* Cd3Zn2Se2Te3 (Imm2): LDA atomic volume 28.5 Å^3/atom
* NbNO (I41md): PET-OMAD-S (machine-learned potential) atomic volume 13.0 Å^3/atom; vs measured: NbNO (P21/c): volume 10.65 Å³/atom (diffraction)
* SrSn3S4 (R-3m): HSE calculated smallest valence-to-conduction band gap at the same k-point 0.597 eV
* MgGa2Se3Te (P1), +0.75% axial strain in the [010] direction: r²SCAN cell length a 5.829 Å, b lattice parameter 5.990 Å, c-axis lattice parameter 6.813 Å, volumetric mass density 4.566 g/cm3, mean nearest-neighbour (NN) spacing 2.477 Å, shortest Se nearest-neighbour distance 2.425 Å